compound; space group; system; observed; method; remark; result
Co₃Ir₅; C2/c; -; -; r²SCAN; -; atomic volume 13 Å^3/atom
Hg5Te4Se; I-4; -; -; r²SCAN+rVV10; -; "ρ 7.89 g/cm3; energy relative to the most stable decomposition products 8 meV atom⁻¹; cohesive energy 1.81 eV atom⁻¹; D(EF) 0.01 per eV per atom"
BaTi₂O₅ (barium dititanate); C2; temperature: 100; -; r²SCAN; -; "maximum directional lattice thermal conductivity at 100 K from the Boltzmann transport equation with r2SCAN 9.31 W/m·K; isotopically pure average lattice thermal conductivity at 100 K (r2SCAN, BTE) 8.67 W/m·K; four-phonon scattering fraction for heat-carrying modes at 100 K from the Boltzmann transport equation with r2SCAN 3.7 %; mean free path above which phonons carry half of the heat at 100 K (Boltzmann transport, r²SCAN) 210.9 nm; aa component of the lattice thermal conductivity tensor at 100 K (BTE with r2SCAN force constants) 8.95 W/m·K; lattice thermal conductivity along the b axis at 100 K (BTE, r2SCAN) 9.09 W/m·K"
BaPbCl₂F₂; P4mm; -; -; r²SCAN+rVV10; -; atomic volume 21 Å^3/atom
ZrNbO₄; C2/m; -; -; HSE; -; calculated band-gap energy 1.1 eV
LiSn₂Te₃; Immm; (0 1 0)-oriented surface; -; r²SCAN+rVV10; -; work function φ 4.7 eV
TiSn₂O₆; P4̄2₁m; -; -; r²SCAN; -; magnetic moment per atom 0.0 μB/atom
gamma-molybdenum ditelluride; -; no spin; MoTe2 (2H (alpha), P63/mmc): band gap = 0.96 eV (77 K, scanning tunneling spectroscopy); r²SCAN; -; calculated band-gap energy 0.0 eV
PtGaSn; F4̄3m; -; -; r²SCAN; -; magnetic moment per atom 0.0 μB/atom
Ga4GeSb2Te; I-42m; -; -; HSE06 with spin-orbit coupling where it matters, at 300 K; -; n-type DOS effective mass md* at the HSE06 level 0.09 mₑ
chalcopyrite zinc silicon arsenide; -; temperature: 300, mass of: Si, mass: 65.4; -; Boltzmann equation in r²SCAN, with Si's mass set to 65.4; -; "directionally averaged κL at 300 K from the r2SCAN phonon BTE with one element's mass altered 21.92 W/m·K; r2SCAN Boltzmann-transport lattice thermal conductivity κl along the best-conducting direction at 300 K after mass substitution on one element 21.96 W/m·K; minimum over directions of the lattice thermal conductivity κl at 300 K from r2SCAN Boltzmann transport with mass substitution on one element 21.83 W/m·K; r2SCAN-BTE phonon thermal conductivity anisotropy factor (highest/lowest direction) at 300 K after changing the atomic mass of one element 1.01; isotopically pure average lattice thermal conductivity at 300 K (r2SCAN, BTE, one element's mass changed) 22.44 W/m·K; mean phonon Γ/ω at 300 K (r2SCAN BTE, atomic mass of one species altered) 0.55 %"
SrV₂O₅; Pmmn; -; -; r²SCAN+U; without LO-TO splitting; ω_max(Γ) 946 cm^-1
Sr2YNbO6; Fm-3m; -; -; r²SCAN+rVV10; -; compression modulus 154 GPa
Ca₃Al₂O₆ (tricalcium aluminate); R3̄; -; -; r²SCAN; -; magnetic moment per atom 0.0 μB/atom
K₂Mn₃S₄; P2/c; -; -; r²SCAN; -; calculated Eg^dir 2.26 eV
V₃Al₂B₂; Cmmm; -; -; r²SCAN; -; compression modulus 160 GPa
Sc₆Se₅; R3m; -; -; r²SCAN; the magnetic order is undecided; magnetic moment per atom 0.0 μB/atom
scheelite-type lanthanum arsenate; -; -; -; r²SCAN+rVV10; -; "ρ 5.83 g/cm3; energy relative to the most stable decomposition products -203 meV atom⁻¹; cohesive energy 5.77 eV atom⁻¹"
orthorhombic germanium monosulfide; Pnma; -; -; r²SCAN+D4; -; maximum over directions of the lattice thermal conductivity (LTC) at 300 K using r²SCAN with a dispersion correction 10.8 W/m·K
Rb₃AuSn₄; Pmmn; -; -; r²SCAN+rVV10; -; ΔEf -0.4 eV atom⁻¹
Mg₂NiGe; P2₁/m; -; -; r²SCAN, with independent particles; -; "imaginary refractive index k of the film at 193 nm 2.12; film RI at 193 nm 0.97; thickness needed to block 193 nm light to OD 3 53 nm"
Mg₃NiO₄; R3̄m; -; -; HSE; -; atomic volume 9 Å^3/atom
SrGa2O4; P63; (11-22) surface; -; r²SCAN; -; surface energy per unit area 1.2 J/m^2
Ti₃N₂; Immm; -; -; r²SCAN; -; atomic volume 11 Å^3/atom
Ba₃Y₄O₉; R32; -; -; r²SCAN; -; compression modulus 109 GPa
ordered Mg₀.₇₅Hg₀.₂₅S; P4̄3m; -; -; HSE; -; calculated Eg^dir 3.02 eV
ordered In₀.₂₅Al₀.₇₅N; Cm; -; -; r²SCAN; without LO-TO splitting; ω_max(Γ) 742 cm^-1
ordered In₁.₅Ga₀.₅O₃; R3; -; -; r²SCAN+rVV10; -; magnetic moment per atom 0.0 μB/atom
Ba2TeO5; C2/c; -; -; r²SCAN+rVV10; -; "ρ 6.36 g/cm3; energy relative to the most stable decomposition products 40 meV atom⁻¹; cohesive energy 4.99 eV atom⁻¹"
CaCo₂Si₂; I4/mmm; -; -; GGA-PBEsol; -; "phonon-limited electrical resistivity at 300 K in the lowest-resistivity direction 8.66 μΩ-cm; maximum-to-minimum directional resistivity ratio 1.63; phonon contribution to the electrical resistivity at 77 K (Ziman formula) 1.11 μΩ-cm; phonon-limited (1/ρ)(dρ/dT) at T = 300 K 0.404 % per K; Drude relaxation time at 300 K 25.1 fs; DFT-PBEsol intraband plasma frequency 4.09 eV"
Bi₁₂TiO₂₀; I23; -; -; a fit to the RPA's screening (on r²SCAN's bands); -; screening parameter 1.30 Å⁻¹
ZrGe₂O₆; P4₂/mnm; temperature: 300; -; Boltzmann equation in r²SCAN+rVV10; -; "average κL at 300 K (BTE, r2SCAN) 9.76 W/m·K; minimum principal component of κph(300 K) from the BTE at the r²SCAN level 9.10 W/m·K; r2SCAN Boltzmann-transport lattice thermal conductivity anisotropy (highest/lowest direction) at 300 K 1.22; r2SCAN Boltzmann-equation mean phonon linewidth relative to frequency at 300 K 2.20 %; ratio of coherence conductivity κc to total lattice thermal conductivity κL at 300 K (BTE with the r2SCAN functional) 8.00 %"